With r2SCAN+rVV10, we obtain for Tl2Se3 (C2/c) an E_f of -0.26 eV per atom.
With DFT-HSE06, we obtain for CaGaBr3 (R-3) a calculated minimum direct band gap of 4.10 eV.
Calculations on Zr2Si2AsTe (P4/nmm) with phonons alone in r2SCAN, at 300 K yield a mean free path of conduction electrons at room temperature with the r2SCAN meta-GGA of 10.7 nm.
Calculations on MgPd2Al2 (P-3m1) with DFT-r2SCAN yield a width of the photon-energy range with indefinite permittivity of 0.00 eV, a C* (CIE L*C*h) of 15, a perceptual lightness L* of 77, a redness (a*) of 13, a yellowness (b*) of 9 and a lowest plasma energy Ep over electric-field directions of 6.70 eV.
Calculations on BaIrSn3 (I4mm) with DFT-r2SCAN yield a width of the photon-energy range with indefinite permittivity of 0.00 eV, a C* (CIE L*C*h) of 2, a perceptual lightness L* of 75, a redness (a*) of 2, a yellowness (b*) of 1 and a lowest plasma energy Ep over electric-field directions of 3.23 eV.
Calculations on Li2CuCoO4 (P2/m) (no spin) with r2SCAN+U yield a density ρ of 4.92 g/cm3 and a DOS at EF of 0.351 per eV per atom.
Experiment gives TlSbO3 (P6322) a volume of 17.40 Å³/atom (diffraction). Calculations on TlSbO3 (Fd-3m) with r2SCAN+rVV10 yield a cell volume per atom of 14.8 Å³/atom.
With r2SCAN+rVV10, we obtain for Ta3O7F (Cmm2) (remark: without LO-TO splitting) a maximum zone-center phonon frequency (no LO-TO splitting) of 904 cm^-1.
With r2SCAN+rVV10, we obtain for anti-CdCl2-type Cs2O (R-3m) an electron effective mass m* of 0.38 m0.
Calculations on P2Se2S (P1) with r2SCAN+D4 yield an E_f of -0.10 eV per atom.
Calculations on Sn2SeS (Pmn2_1) with r2SCAN+rVV10 with independent particles and HSE06's gap yield a high-frequency dielectric constant ε∞ in the independent-particle approximation of 13.51, a polarization-dependent absorption edge shift of 0.22 eV, a photovoltaic efficiency limit for an absorber thickness of 500 nm of 20.5 % and an optical absorption coefficient α at 589 nm of 20.32 per μm.
With crystal optics for second-harmonic generation (r2SCAN+rVV10's bands, shifted to HSE06's gap), we obtain for SrPbBrCl3 (Pmn21) (wavelength: 1550) a spatial walk-off in the optimum phase-matching direction for SHG of 1550 nm light of 0.9 degrees, a birefringence at 1550 nm of 0.084 and a shortest phase-matching SHG output wavelength of 433 nm.